Computed values

[HSE06] indium antimonide, (110)-oriented film, around 9 angstroms thick, outermost antimony swapped out for arsenic: calculated minimum direct band gap = 1.102 eV
[PBE+D3(BJ)] hexagonal indium monotelluride in P6₃/mmc, #194, Te-site As (As_Te), x_As = 6.25%: cell length a = 4.313 Å, c-axis length = 17.41 Å, average distance from the impurity site to the 3 nearest atoms = 2.636 Å, volumetric strain based on volume per atom = -1.055 %
[HSEsol] β-TaNO in P2₁/c, #14: calculated minimum direct band gap = 3.265 eV; vs lab value: smallest direct gap = 2.67 eV (powder, optical)
[vdW-DF2] Ni2GaAs in Pmn21 (remark: doubtful: it includes the strain energy of another functional's geometry): formation enthalpy = -0.04 eV per atom